Calculated properties

crystal  space group  system  theory  remark  result  measured
ordered Mg0.6Zn0.4O  C2/m  -  PBEsol  without LO-TO splitting  top zone-centre optical mode 551 1/cm  -
BaSiN2  Cmce  -  PBEsol  -  E_form -1.3 eV atom⁻¹  -
alpha-lithium aluminate  R-3m  neutral F in an interstitial position, 28-atom cell  HSE06@PBE  -  calculated largest energy gap near the Fermi level 5.069 eV; calculated ε(lowest unoccupied) − ε(highest occupied) 3.338 eV; total spin moment ms of the cell 1 μ_B; largest local magnetic moment (spin contribution) 0.320 μ_B  -
rock-salt TiN  Fm-3m  -  PBE  -  DOS near EF (about ±0.4 eV) 0.402 states/eV per atom  -
ordered InTe0.25Se0.625S0.125  Pm  -  PBE+D3(BJ)  -  E_form -0.4 eV atom⁻¹  -
HgAl2S4  I4_1/amd  Hg-site Tl, 1 in 4  MACE-MPA-0 (machine-learned potential)  -  ΔE_sub 0.3 eV  -
Pb3SSeTe  P3m1  (11-20) slab, 8.6 Å film  LDA  -  electron affinity χ 4.0 eV  -
WMo3  R-3m  (0001) surface, 5.4 Å film  PBEsol  -  average nearest-neighbour interatomic distance 2.521 Å; z_max − z_min of the slab's atomic positions 3.942 Å; shortest nearest-neighbor distance 2.491 Å  -
gallium(II) sulfide  -  two-dimensional structure  HSE06  -  valence band maximum below the vacuum level 6.8 eV  -
Sn2SeTe  R-3m  (11-20) surface, 6.5 Å film  PBEsol  -  work function Φ 4.2 eV  -
monoclinic arsenic telluride  -  two-dimensional structure, 2 layers  r2SCAN  -  valence band maximum below the vacuum level 4.8 eV  -
Y2ScAlO6  R3  neutral Sc on the Y site (site 2 of 2), 40-atom cell, from the pure elements  PBEsol  -  E_f 0.5 eV  -
VMoNi4  C2/m  (110) surface, 9.8 Å film  LDA  -  DOS near EF (about ±0.2 eV) 1.013 states/eV per atom  -
InGaS3  R32  (10-10) slab, 7.3 Å film  HSE06@PBE  -  electron affinity χ 4.7 eV  -
Ba2LaTaO6  C2/m  (010) slab, 12.1 Å film  r2SCAN  doubtful: it includes the strain energy of another functional's geometry  surface energy per unit area 1.2 J m-2  -
SnZrSi2O8  Pmmm  -  PBEsol  -  a-axis length 2.953 Å; lattice parameter b 6.414 Å; cell parameter along the c axis 6.570 Å; calculated density 5.258 g/cm³; average nearest-neighbour interatomic distance 1.886 Å; average bond length from Zr to its 6 closest atoms 2.034 Å  -
TaNbRe2Si8  P-1  -  PBE  -  volume per atom 14 Å³/atom  -
ScRuGe  P-62m  (10-10) surface, 17.8 Å film  LDA  -  average nearest-neighbour interatomic distance 2.545 Å; z_max − z_min of the slab's atomic positions 16.41 Å; shortest nearest-neighbor distance 2.412 Å  -
wolframite-type ScTaO4  P2/c  -  PBEsol  -  volume per atom 12 Å³/atom  -
gallium phosphide  -  (110) slab, 5.8 Å film  LDA  -  calculated bandgap 0.4 eV  bulk GaP (F-43m): band gap = 2.26 eV (300 K)
In4NAs3  R3m  (11-20) slab, 4.1 Å film  LDA  -  average nearest-neighbour interatomic distance 2.370 Å; z_max − z_min of the slab's atomic positions 2.938 Å; shortest nearest-neighbor distance 2.054 Å  -
MgO  -  (001) film, about 8 Å thick  revTPSS  -  calculated direct gap Eg,dir 3.796 eV  -
NiAs-type AuSn  -  (10-10) slab, 7.5 Å film  PBEsol  -  average nearest-neighbour interatomic distance 2.777 Å; z_max − z_min of the slab's atomic positions 5.790 Å; shortest nearest-neighbor distance 2.768 Å  -
TiPdSi2  Pmn2_1  -  PET-MAD-S 1.6 (machine-learned potential)  -  incompressibility 139 GPa  -
D019 MoRh3  -  (0001) slab, 8.7 Å film  PBE  -  surface energy per unit area 2.3 J m-2  -
L10 AuAg  P4/mmm  (101) surface, 7.2 Å film  PBEsol  -  DOS near EF (about ±0.2 eV) 0.337 states/eV per atom  -
TaWN2  P3m1  -  PBEsol  -  DOS near EF (about ±0.2 eV) 0.757 states/eV per atom; average Fermi velocity 2.740 10⁵ m/s  -
tetragonal tungsten disilicide  I4/mmm  W-site Mo, under -3.6% of biaxial strain in the (001) plane, 1 in 9  PET-OMAD-S (machine-learned potential)  -  ΔE_sub -0.5 eV  -
gallium arsenide  -  Ga-site B, 1 in 16  HSE06@PBE  -  calculated largest energy gap near the Fermi level 1.309 eV; calculated ε(lowest unoccupied) − ε(highest occupied) 1.309 eV  undoped GaAs (F-43m): band gap = 1.42 eV (300 K, bulk)
ordered CdTe0.75Se0.25  P-43m  -  PBE  -  maximum zone-centre vibrational frequency of the computational cell 151.8 1/cm; formation energy referenced to the F-43m phases of CdSe and CdTe 10.05 meV per atom  -
Ga2AlIn3P4As2  Cm  -  PBEsol  -  incompressibility 70 GPa  -
CoAuSi2  Pmn2_1  (100) slab, 5.3 Å film  PET-OMat-S (machine-learned potential)  -  surface energy per unit area 1.2 J m-2  -